First-principles data

- triclinic BiN<sub>9</sub> in P-1: r2SCAN+D3(BJ) unit cell dimension a 6.441 Å, lattice parameter b 6.782 Å, cell parameter along the c axis 6.831 Å
- tetragonal MnFe<sub>2</sub>Co<sub>2</sub>Ni<sub>7</sub> in P4/mmm, Fe-site Ru, 1 in every 8 substituted: DFT (PBEsol) unit cell dimension a 3.479 Å, cell parameter along the c axis 10.63 Å, average bond length at the dopant site (12 nearest neighbors) 2.491 Å, relative change in mean atomic volume 0.561 %
- orthorhombic CuCoSnS<sub>4</sub> in Imma, Co-site Al, 1 in every 4 substituted: r2SCAN meta-GGA unit cell dimension a 7.035 Å, lattice parameter b 7.179 Å, cell parameter along the c axis 10.03 Å, average bond length at the dopant site (6 nearest neighbors) 2.435 Å, relative change in mean atomic volume 1.509 %
- trigonal Ti<sub>4</sub>Mo<sub>4</sub>C<sub>3</sub>N<sub>5</sub> in P3m1, N-site B (site 3 of 5), doped with 6.67% boron: r2SCAN meta-GGA unit cell dimension a 2.937 Å, cell parameter along the c axis 21.82 Å, average bond length at the dopant site (6 nearest neighbors) 2.181 Å, relative change in mean atomic volume 0.823 %
- monoclinic Sb<sub>2</sub>STe<sub>2</sub> in Cm, S-site Se (3-fold site), 1 in every 6 substituted: rev-vdW-DF2 unit cell dimension a 7.255 Å, lattice parameter b 4.188 Å, cell parameter along the c axis 19.73 Å, average bond length at the dopant site (3 nearest neighbors) 2.874 Å, relative change in mean atomic volume 0.711 %
- In5P3S3 in Pm, Sb substituting for P (site 2 of 2), 1 in 9: r2SCAN meta-GGA unit cell dimension a 4.134 Å, lattice parameter b 12.39 Å, cell parameter along the c axis 5.893 Å, average bond length at the dopant site (4 nearest neighbors) 2.751 Å, relative change in mean atomic volume 2.568 %
- tetragonal Ta<sub>2</sub>Co in I4/mcm, Ta-site Ni, 1 in every 16 substituted: r2SCAN meta-GGA unit cell dimension a 6.047 Å, cell parameter along the c axis 4.940 Å, average bond length at the dopant site (15 nearest neighbors) 2.931 Å, relative change in mean atomic volume -1.602 %
- rhombohedral LaY<sub>4</sub> in R-3m: r2SCAN meta-GGA unit cell dimension a 3.642 Å, cell parameter along the c axis 44.30 Å
- YCuAl in P-62m: r2SCAN meta-GGA (remark: doubtful: the k-mesh, or the interpolation on it, may be too coarse) unit cell dimension a 7.178 Å, cell parameter along the c axis 3.832 Å; vs measured: a = 7.046, c = 4.038 Å (hexagonal ZrNiAl type, 300 K, powder XRD)
- montroydite (HgO), Hg-site Se, 1 in every 16 substituted: r2SCAN+rVV10 unit cell dimension a 6.728 Å, lattice parameter b 5.367 Å, cell parameter along the c axis 3.550 Å, average bond length at the dopant site (2 nearest neighbors) 1.883 Å, relative change in mean atomic volume -0.052 %
- monoclinic MgCu<sub>4</sub>P<sub>2</sub> in C2/m: DFT (PBEsol) unit cell dimension a 6.848 Å, lattice parameter b 3.958 Å, cell parameter along the c axis 7.299 Å, density 6.020 g cm⁻³, mean nearest-neighbour (NN) spacing 2.380 Å, average nearest-neighbor distance around Mg (CN = 14) 2.891 Å
- La4Al3O10 in I4/mmm, C substituting for O (site 3 of 4), 10% C: r2SCAN meta-GGA unit cell dimension a 3.782 Å, cell parameter along the c axis 28.35 Å, average distance from the impurity site to its closest neighbour 2.192 Å, relative change in mean atomic volume 2.301 %
- trigonal Zn<sub>6</sub>S<sub>3</sub>Se<sub>2</sub>Te in P3m1: r2SCAN meta-GGA unit cell dimension a 3.960 Å, cell parameter along the c axis 19.46 Å
- half-Heusler TaCoSn in F-43m: r2SCAN meta-GGA unit cell dimension a 5.922 Å; vs measured: a = 5.94 Å
- monoclinic HfZr<sub>2</sub>NbN<sub>4</sub> in P2/m, N-site O (next to 2 Hf, 1 Nb and 3 Zr), 1 in every 16 substituted: r2SCAN meta-GGA unit cell dimension a 5.539 Å, lattice parameter b 3.207 Å, cell parameter along the c axis 5.561 Å, average bond length at the dopant site (6 nearest neighbors) 2.359 Å, relative change in mean atomic volume 0.251 %
- cubic perovskite cesium cadmium fluoride in Pm-3m, Mg on the Cd site, 1/7 substitution: r2SCAN meta-GGA unit cell dimension a 4.437 Å, average bond length at the dopant site (6 nearest neighbors) 2.044 Å, relative change in mean atomic volume -3.338 %
- trigonal CdHgTe<sub>2</sub> in P3m1, Cd-site In (site 3 of 3), 1 in every 9 substituted: r2SCAN meta-GGA unit cell dimension a 4.679 Å, cell parameter along the c axis 22.66 Å, average bond length at the dopant site (4 nearest neighbors) 2.866 Å, relative change in mean atomic volume 1.089 %
- orthorhombic BaO<sub>8</sub>Cl<sub>2</sub> in Fddd: r2SCAN meta-GGA unit cell dimension a 7.278 Å, lattice parameter b 11.70 Å, cell parameter along the c axis 14.40 Å; vs measured: a = 7.286, b = 11.688, c = 14.304 Å (298 K, diffraction, on the paper's own axes)
- tetragonal Rh<sub>3</sub>In in I4/mmm, In-site Zn, 1 in every 8 substituted: r2SCAN meta-GGA unit cell dimension a 3.940 Å, cell parameter along the c axis 7.672 Å, average bond length at the dopant site (12 nearest neighbors) 2.709 Å, relative change in mean atomic volume -1.178 %
- BaTi5O11 in P21/c: r2SCAN meta-GGA unit cell dimension a 7.546 Å, lattice parameter b 14.09 Å, cell parameter along the c axis 9.942 Å
- Mn11Si5 in Pm-3m, As substituting for Si (site 1 of 3), 1 in 10: r2SCAN meta-GGA (remark: doubtful) unit cell dimension a 5.636 Å, average bond length at the dopant site (8 nearest neighbors) 2.395 Å, relative change in mean atomic volume 3.571 %
- cubic Ra<sub>2</sub>YOsO<sub>6</sub> in Fm-3m, Ra-site K, 1 in every 8 substituted: r2SCAN meta-GGA (remark: not the ground state) unit cell dimension a 8.434 Å, average bond length at the dopant site (12 nearest neighbors) 3.014 Å, relative change in mean atomic volume -0.956 %
- RbAlS2 in Ama2: HSE06 hybrid DFT unit cell dimension a 5.817 Å, lattice parameter b 12.44 Å, cell parameter along the c axis 7.188 Å
- rhombohedral Ta<sub>2</sub>V<sub>3</sub>Ni in R-3m, Ta-site Mn, 1 in every 8 substituted: DFT (PBEsol) unit cell dimension a 4.838 Å, cell parameter along the c axis 12.34 Å, average bond length at the dopant site (16 nearest neighbors) 2.891 Å, relative change in mean atomic volume -1.377 %